{"formula": "monoclinic RuP₄", "case": "substitutional Ge impurity at the P site (Ge_P) (next to 3 P and 1 Ru), 1/24 substitution", "xc": "DFT-r2SCAN", "lattice constant a [Å]": 4.703, "lattice constant b [Å]": 4.704, "lattice constant c [Å]": 7.161, "mean distance from the doped site to its 4 nearest neighbours [Å]": 2.360, "change in volume per atom [%]": 0.841}
{"formula": "orthorhombic RuAgSn₄ intermetallic", "sg": "Fmmm, no. 69", "case": "substitutional Ge impurity at the Sn site (Ge_Sn), 1/16 substitution", "xc": "DFT-r2SCAN", "density of states within about 0.4 eV of the Fermi level [states/eV per atom]": 0.350}
{"formula": "tetragonal lanthanum bismuth telluride (La₂BiTe)", "sg": "I4₁/amd, no. 141", "case": "neutral Bi-on-Te antisite defect (Bi_Te), 32-atom supercell, referenced to the pure elements", "xc": "DFT-HSE06", "remark": "doubtful: it includes the strain energy of another functional's geometry", "defect formation energy [eV]": 0.94}
{"formula": "Sr4Hf3TiO12", "sg": "P-1", "case": "N substituting for O (site 5 of 6), 1 in 24", "xc": "Hartree-Fock", "net spin moment of the cell [μB]": 1, "largest spin moment on one atom [μB]": 0.786}
{"formula": "half-Heusler ZnLiAs", "sg": "F-43m, no. 216", "case": "(110) face, t_film = 16.6 Å", "xc": "DFT-HSE06", "ionization energy [eV]": 4.37}
{"formula": "orthorhombic cesium copper silver oxide (Cs₄Cu₃AgO₄)", "sg": "Fmm2, no. 42", "xc": "vdW-DF3-opt1", "energy of mixing from CsAgO and CsCuO in the I4/mmm structure [meV/atom]": -0.241}
{"formula": "VCoSi", "sg": "R-3m", "case": "neutral Si-on-Co antisite (next to 2 Si and 6 V), 24-atom cell, from the pure elements", "xc": "DFT-r2SCAN", "defect formation energy [eV]": 0.46}
{"formula": "orthorhombic ordered Mg₀.₅Cd₀.₅S", "sg": "Pmmn, no. 59", "case": "(010) face, t_film = 13.2 Å", "xc": "SCAN+rVV10", "electron affinity [eV]": 3.93}
{"formula": "monoclinic cesium barium cadmium oxide (Cs₂BaCd₂O₄)", "sg": "C2/m, no. 12", "xc": "DFT-r2SCAN", "energy of formation [eV/atom]": -1.60}
{"formula": "rhombohedral BiBa₂SbO₆", "measured": "volume 15.66 Å³/atom (diffraction)", "xc": "vdW-DF-C09", "volume [Å³/atom]": 15.9}
{"formula": "Mg4Cd4Se5Te3", "sg": "Pm", "case": "In substituting for Mg (site 2 of 4), 1 in 8", "xc": "SevenNet-l3i5 (machine-learned potential)", "substitution energy [eV]": 1.37}
{"formula": "tetragonal tantalum selenide (Ta₂Se)", "sg": "P4/nmm, no. 129", "case": "atomically thin sheet, 1-layer", "xc": "rVV10", "work function [eV]": 3.83}
{"formula": "monoclinic ordered Mg₀.₂Hg₀.₈Te", "sg": "Cm, no. 8", "case": "substitutional Sb impurity at the Te site (Sb_Te) (site 5 of 5), 1/15 substitution", "xc": "DFT-PBEsol", "calculated gap between filled and empty levels [eV]": 0.000}
{"formula": "monoclinic GaIn₃NAs₃", "sg": "Cm, no. 8", "case": "(010) face, t_film = 8.1 Å", "xc": "DFT-HSE06", "remark": "doubtful: it includes the strain energy of another functional's geometry", "surface energy [J/m2]": 0.40}
{"formula": "orthorhombic VCr₃ intermetallic", "sg": "Cmcm, no. 63", "case": "(001) face, t_film = 4.0 Å", "xc": "optPBE-vdW", "density of states within about 0.2 eV of the Fermi level [states/eV per atom]": 1.398}
{"formula": "tetragonal ZrGaAl₂ intermetallic", "sg": "P4/mmm, no. 123", "xc": "LAK", "density of states within about 0.4 eV of the Fermi level [states/eV per atom]": 0.416}